Computed values

Q: What does PET-OMat-S (machine-learned potential) give for rhombohedral K₄ZnCSe [R3m, No. 160] (ε_biax = -3% in the (0001) plane)?
A: The average volume per atom is 30.9 Å³ per atom.

Task: estimate the DFT-PBE result for orthorhombic thallium lead iodide [Cmcm, No. 63].
Answer: hole effective mass (harmonic mean over directions) 0.810 m_0

Task: estimate the Stillinger-Weber (force field) result for ZnHgSeTe [P3m1].
Answer: bulk modulus B 55 GPa

Q: What does PET-OMAD-S (machine-learned potential) give for WC-type niobium nitride?
A: The isotropic shear modulus μ (Hill approximation) is 186.9 GPa, the Hill-averaged Young's modulus is 463.3 GPa, the elastic stiffness coefficient c11 is 514.5 GPa, the elastic stiffness coefficient c12 is 173.2 GPa, the elastic stiffness coefficient c13 is 156.4 GPa and the elastic stiffness coefficient c33 is 679.1 GPa.
As measured, NbN (hexagonal epsilon-NbN, P63/mmc) has a shear modulus of 200.5 GPa (ceramic, 300 K, ultrasonic interferometry). As measured, NbN (hexagonal) has a Young's modulus of 480 GPa.

Q: What does DFT-HSE06 give for marcasite-type RuP2 [Pnnm]?
A: The calculated VBM–CBM gap is 1.09 eV.
In experiments on RuP2 (Pnnm), the optical gap is 1.0 eV (298 K, approximate, sintered sample, diffuse reflectance).

Task: estimate the PBEsol+D3(BJ) result for orthorhombic Mg₅ZnO₆ [Cmmm, No. 65].
Answer: hole effective mass (harmonic mean over directions) 0.819 m_0

Q: What does CHGNet 0.3.0 (machine-learned potential) give for antiperovskite Ca3PbO [Pm-3m]?
A: The average volume per atom is 23.4 Å³ per atom.
Experimentally, it has a volume of 22.77 Å³/atom (diffraction).

Task: estimate the PET-OMat-S (machine-learned potential) result for rhombohedral Hf₃ZrCN₃ [R3m, No. 160] (+1% [0001] uniaxial strain, lateral dimensions fixed).
Answer: energy relative to the unstrained structure 1.459 meV/atom and σ_uniaxial (tensile > 0) 3.857 GPa

Task: estimate the DFT-PBE result for tetragonal LaSbTe [P4/nmm, No. 129] (ε_biax = +1.6% in the (110) plane).
Answer: lattice strain perpendicular to the (110) planes -0.574 %

Q: What does DFT-PBEsol give for InGaAlP3 [P3m1] (on the lattice of InGaAlAs3)?
A: The hole effective mass (harmonic mean over directions) is 0.155 m_0.

Task: estimate the DFT-r2SCAN result for HfSi3C4 [P3m1].
Answer: a 3.179 Å, cell length c 21.29 Å, ρ 5.540 g/cc and avg. NN distance rNN 1.931 Å

Task: estimate the TASK result for trigonal ordered In₀.₇₅Ga₀.₂₅Te [P3m1, No. 156] (ε_biax = -2% in the (0001) plane).
Answer: average electron effective mass 0.44 m_0